Simulation summary

Task: estimate the PBEsol result for Ge2 Pt3 Si1 Ta3 [P-6].
Answer: V/N 15.6 Å^3/atom

Task: estimate the LDA result for Ca1 O2 Zn1 [R-3m] (at 12 GPa).
Answer: V/N 10.4 Å^3/atom

Task: estimate the LDA result for S [R-3].
Answer: V/N 20.3 Å^3/atom
In the lab, it shows a volume of 24.10 Å³/atom (diffraction).

Task: estimate the PBE result for C2 Cr6 Lu3 Ni1 [Cmcm].
Answer: V/N 14.1 Å^3/atom

Q: What does PBE give for Au1 Bi1 Sr1 [P63/mmc]?
A: The V/N is 30.8 Å^3/atom.
In experiments on it, the volume is 28.80 Å³/atom (diffraction).

Task: estimate the PET-OMAD-S (machine-learned potential) result for Mg3ZnTe4 [Cmmm] (+3% uniaxial strain along [001]).
Answer: V/N 25.3 Å^3/atom

Q: What does PET-MAD-S 1.6 (machine-learned potential) give for MgAgZn2 [Fm-3m] (at 8 GPa)?
A: The V/N is 14.6 Å^3/atom.

Q: What does PBEsol give for T1-phase NaNbO3 (-3% biaxial strain in the (001) plane)?
A: The V/N is 11.2 Å^3/atom.
Experiment gives unstrained NaNbO3 (Pbcm) a volume of 11.88 Å³/atom (diffraction).

Q: What does PBEsol give for Zn4S3Se [Cmmm]?
A: The V/N is 16.5 Å^3/atom.

Q: What does PBEsol give for HgZnSSe [P4/mmm]?
A: The V/N is 19.6 Å^3/atom.

Q: What does PBE give for In1 Na1 O1 [P4/mmm] (+0.5% biaxial strain in the (001) plane)?
A: The V/N is 17.9 Å^3/atom.

Q: What does GFN1-xTB (tight binding) give for B4 P3 Sb1 [P-43m] (+1% biaxial strain in the (110) plane)?
A: The V/N is 13.3 Å^3/atom.

Q: What does PBE give for Cu1 In1 Te2 [R-3m]?
A: The V/N is 25.7 Å^3/atom.
Experimentally, Cu1 In1 Te2 (I-42d) has a volume of 29.33 Å³/atom (diffraction).

Task: estimate the PBEsol result for Cd1 N2 Ti1 [R-3m] (+1.6% biaxial strain in the (0001) plane).
Answer: V/N 11.4 Å^3/atom

Task: estimate the PBEsol result for ThPt2Ge2 [P4/nmm] (+1% biaxial strain in the (001) plane).
Answer: V/N 18.8 Å^3/atom

Q: What does CHGNet 0.3.0 (machine-learned potential) give for Bi1 Fe1 O6 Pb1 Sr1 [F-43m] (at 3 GPa) (remark: not the ground state)?
A: The V/N is 13.7 Å^3/atom.

Task: estimate the PET-OMat-S (machine-learned potential) result for Al3 Cu2 Pt1 [P4/mmm].
Answer: V/N 13.9 Å^3/atom

Q: What does PBE give for Nb1 Ta1 Te5 [Pm]?
A: The V/N is 36.2 Å^3/atom.

Task: estimate the GFN1-xTB (tight binding) result for laitakarite (Bi4Se3) [R-3m] (+1.6% biaxial strain in the (0001) plane).
Answer: V/N 27.6 Å^3/atom
Measurements on unstrained Bi4Se3 (R-3m) find a volume of 30.08 Å³/atom (diffraction).

Task: estimate the PBEsol result for Mg1 O4 V2 [I41/amd] (-0.5% biaxial strain in the (001) plane).
Answer: V/N 10.3 Å^3/atom
Measurements on unstrained Mg1 O4 V2 (Fd-3m) find a volume of 10.66 Å³/atom (diffraction).

Q: What does PBE give for ordered Ga0.4Al0.6 [C2/m] (-1.2% biaxial strain in the (001) plane)?
A: The V/N is 17.1 Å^3/atom.

Task: estimate the MACE-MPA-0 (machine-learned potential) result for Heusler MnNi2Sb [Fm-3m].
Answer: V/N 14.1 Å^3/atom
Measurements on it find a volume of 13.50 Å³/atom (diffraction).

Task: estimate the GFN1-xTB (tight binding) result for WMoS2Se2 [P3m1] (-0.75% biaxial strain in the (0001) plane).
Answer: V/N 18.1 Å^3/atom

Q: What does PET-OMat-S (machine-learned potential) give for Cu2 K1 Se2 [I4/mmm] (at 1.5 GPa)?
A: The V/N is 21.0 Å^3/atom.
Measurements on Cu2 K1 Se2 (Fmmm) at ambient pressure find a volume of 21.91 Å³/atom (diffraction).

Q: What does PET-OMAD-S (machine-learned potential) give for C1 Hf1 N4 Ti4 [R3m]?
A: The V/N is 9.9 Å^3/atom.

Task: estimate the WC result for ordered Mg0.75Zn0.25O [Pmmm].
Answer: V/N 9.6 Å^3/atom

Q: What does PET-OMat-S (machine-learned potential) give for B20 MnSi [P213] (+1% biaxial strain in the (001) plane)?
A: The V/N is 11.7 Å^3/atom.
Measurements on unstrained MnSi (P213) find a volume of 11.82 Å³/atom (diffraction).

Task: estimate the PBEsol result for ordered In0.8Ga0.2P [Imm2] (-3.6% uniaxial strain along [001]).
Answer: V/N 24.0 Å^3/atom

Task: estimate the PET-OMAD-S+D3(BJ) (machine-learned potential) result for CdPTe3 [C2/m] (-1.5% uniaxial strain along [100]).
Answer: V/N 27.2 Å^3/atom

Task: estimate the revPBE+D3(BJ) result for Al2 In1 N1 P2 [P3m1].
Answer: V/N 18.1 Å^3/atom

Task: estimate the MACE-MPA-0 (machine-learned potential) result for ordered CdZr0.5Hf0.5O3 [P4/mmm].
Answer: V/N 14.0 Å^3/atom

Task: estimate the MEAM (force field) result for Co1 Ni3 [Cmmm] (-1% biaxial strain in the (001) plane).
Answer: V/N 10.8 Å^3/atom